Simulation summary

crystal, symmetry, system, functional, remark, result, observed
Co2NiSi6, I4/mmm, "(100) surface, 5.7 Å film", PBE, -, density of states within about 0.2 eV of the Fermi energy 0.523 states/eV per atom, -
Ge3N4 (trigermanium tetranitride), I-43d, "neutral nitrogen vacancy (V_N), 28-atom supercell, Ge-rich conditions", LDA, doubtful: it includes the strain energy of another functional's geometry, defect formation energy 2.68 eV, -
BaAg2TiS4, I222, "neutral titanium vacancy (V_Ti), 32-atom supercell, referenced to the pure elements", LDA, -, defect formation energy 6.26 eV, -
GeBi2Te4, R3m, -, LDA, -, average volume per atom 31.3 Å3/atom, GeBi2Te4 (R-3m): volume 29.61 Å³/atom (diffraction)
B1 potassium fluoride, -, "(001) surface plane, 13.5 Å thin film", PBE, -, calculated min. direct gap 5.159 eV, bulk KF (Fm-3m): band gap 10.9 eV
ZnSnPAs, R3m, -, PET-OMAD-S (machine-learned potential), -, ΔHf -0.11 eV atom⁻¹, -
YIn2Cu3O6, C2/m, "(010) surface plane, 5.1 Å thin film", PBEsol, -, average nearest-neighbor distance ⟨dNN⟩ 1.878 angstrom; separation of the film's two opposite outermost atomic planes 3.340 angstrom; shortest interatomic distance 1.778 angstrom, -
ordered Ga0.5Al0.5As, -, "(11-20)-oriented film, t_film ≈ 10 Å, surface ∥ parent {110}_cubic", PBEsol+D3, -, electron affinity (EA) 4.40 eV, -
In2Ga3PAs4, Cm, "iron atom occupying a gallium lattice site (Fe_Ga) (site 2 of 3), 1/9 substitution", WC, "doubtful: the moment doesn't fit the electron count, so bands are partly filled on this k-mesh", net spin magnetisation per cell 4.482 μB; largest single-site spin moment (m_max) 3.111 μB, -
MoN (molybdenum mononitride), P63/mmc, -, PBEsol, -, density of states within about 0.2 eV of the Fermi energy 0.381 states/eV per atom, -
In4PAs3, P3m1, "neutral In-on-As antisite (site 1 of 3), 32-atom cell", PBE, -, mean outward relaxation of the nearest neighbours around the defect 0.135 angstrom; maximum change in position of a host atom 0.178 angstrom, -
ScTaGe4, F222, "(110) surface plane, 4.5 Å thin film", PBE, -, electron work function 4.13 eV, -
chalcopyrite MgSnAs2, -, "(110) surface plane, 8.7 Å thin film", HSE06@PBE, -, electron affinity (EA) 4.09 eV, -
Mo, Im-3m, "(111) surface, 4.6 Å film", PBE, doubtful, density of states within about 0.2 eV of the Fermi energy 0.703 states/eV per atom, -
orthorhombic MgSiN2, Pna21, "(010) surface, 9.7 Å film", LAK, -, IP 5.74 eV, -
ordered Sn0.125Si0.875C, Cm, "neutral carbon vacancy (V_C) (site 5 of 8), 32 atoms per supercell", LAK, -, calculated largest energy gap near the Fermi level 0.529 eV; calculated gap between the highest occupied and lowest unoccupied levels 0.235 eV, -
FeCoB, Fmmm, "(110) surface, 7.1 Å film", r2SCAN+rVV10, -, electron work function 4.34 eV, -
Zn2SO, P-4m2, -, PET-OMAD-S+D3(BJ) (machine-learned potential), -, VRH shear modulus G 32.85 GPa; Young's modulus (Voigt–Reuss–Hill average) 89.44 GPa; ΔH_mix relative to ZnO (F-43m) and ZnS (F-43m) 85.79 meV per atom; νH 0.361; polycrystalline longitudinal sound velocity 5.487 km s⁻¹; shear sound speed (polycrystalline) 2.558 km s⁻¹, -
Hf2TiS6, -, nanosheet, HSE06, -, calculated largest energy gap near the Fermi level 1.464 eV; calculated gap between the highest occupied and lowest unoccupied levels 1.464 eV, -
ZnO (zinc monoxide), -, "(10-10) surface plane, 8.5 Å thin film", PBE0@PBE, -, calculated min. direct gap 3.353 eV, bulk ZnO (P63mc): band gap 3.2 eV (bulk)
PtNiSi2, Pmn21, "(100) surface plane, 5.2 Å thin film", PBEsol, -, electron work function 4.78 eV, -
Mn2Fe2Co, C2/m, -, r2SCAN, -, magnetic moment per atom 1.98 μ_B/atom, -
orthorhombic tridymite (silicon(IV) oxide), C2221, -, SevenNet-0 (machine-learned potential), -, ΔHf -2.84 eV atom⁻¹, "SiO2 (low quartz (α-quartz), P3121): formation enthalpy -910.9 kJ/mol, or -3.147 eV/atom (298 K)"
TiTaGe2, Amm2, "(010) surface plane, 6.0 Å thin film", PBE, -, electron work function 3.86 eV, -